Calculated properties

PdTiGe [Pnma, No. 62], +1% uniaxial strain parallel to [001]; DFT (r2SCAN); average volume per atom 15.6 A^3/atom [measured: unstrained PdTiGe (P-62m): volume 15.52 Å³/atom (293 K, diffraction)]
CH4P2Te [P21212, No. 18], at 0.5 gigapascals; r2SCAN+D3(BJ); average volume per atom 16.4 A^3/atom
PtAu5 [P-62m]; EAM (force field); average volume per atom 17.5 A^3/atom
SnCdCl6 [R-3, No. 148]; mBEEF; average volume per atom 26.0 A^3/atom
Bi2Sc2TeSe [P4mm, No. 99], +1% biaxial strain parallel to (100); DFT-PBEsol; average volume per atom 25.5 A^3/atom
rock-salt YN [Fm-3m], -0.5% biaxial strain in the (111) plane; WC; average volume per atom 14.2 A^3/atom [measured: unstrained YN (Fm-3m): volume 14.50 Å³/atom (diffraction)]
GaIn4P5 [I-4, No. 82]; DFT-PBEsol; average volume per atom 24.2 A^3/atom
WO2 (tungsten dioxide) [I41/a, No. 88]; DFT-PBEsol; average volume per atom 11.0 A^3/atom [measured: WO2 (P21/c): volume 11.09 Å³/atom (diffraction)]
CuAg7 [R-3m, No. 166], -2% biaxial strain parallel to (0001); MEAM (force field); average volume per atom 16.0 A^3/atom
PbMgP2 [I-42d, No. 122], +1.6% uniaxial strain parallel to [001]; DFT (r2SCAN); average volume per atom 26.5 A^3/atom
Ga2TeSe [Ima2, No. 46]; DFT-PBEsol; average volume per atom 24.3 A^3/atom
thiourea (CH4N2S) [Pnma], +2.4% uniaxial strain along [001]; rVV10; average volume per atom 10.7 A^3/atom [measured: unstrained CH4N2S (Pnma): volume 11.27 Å³/atom (diffraction)]
Pt3CrAs2 [Ibam, No. 72]; DFT-PBEsol (remark: not the ground state); average volume per atom 15.5 A^3/atom
In4GeBi2Te [I-42m, No. 121]; hybrid DFT (HSE06); average volume per atom 35.7 A^3/atom
In9AgNi5 [P31m, No. 157], +1% biaxial strain parallel to (0001); MACE-MPA-0 (machine-learned potential); average volume per atom 19.3 A^3/atom
Ti3PbO7 [P21/m, No. 11]; GFN1-xTB (tight binding); average volume per atom 10.7 A^3/atom
Al6In4TiHf [I-42m, No. 121]; r2SCAN+D3(BJ)-ATM; average volume per atom 19.5 A^3/atom
Si4Ge3Sn [Amm2, No. 38], at 1 gigapascals; DFT-PBEsol; average volume per atom 22.3 A^3/atom
C3H3BrO2 [Cmc21, No. 36], at 4 gigapascals; PBEsol+D4; average volume per atom 9.6 A^3/atom [measured: C3H3BrO2 (Cmc21) at ambient pressure: volume 12.60 Å³/atom (291 K, diffraction)]
Heusler GaRu2Ti [Fm-3m, No. 225]; DFT (r2SCAN); average volume per atom 14.0 A^3/atom
Hf5Mn4Co [P4/mmm]; hybrid DFT (HSE06) (remark: doubtful: it relaxed to a cell whose proportions differ from the given one's by over 8%); average volume per atom 17.6 A^3/atom
Cs2K2Zn4Sb3P [Cm], +2.4% uniaxial strain along [001]; DFT (r2SCAN); average volume per atom 32.4 A^3/atom
MnTeS2 [R-3m, No. 166], +2% biaxial strain parallel to (0001); DFT (r2SCAN) (remark: doubtful); average volume per atom 22.8 A^3/atom
cubic tungsten(VI) oxide, at 5 gigapascals; DFT-PBEsol; average volume per atom 13.4 A^3/atom [measured: WO3 (P21/c) at ambient pressure: volume 13.24 Å³/atom (diffraction)]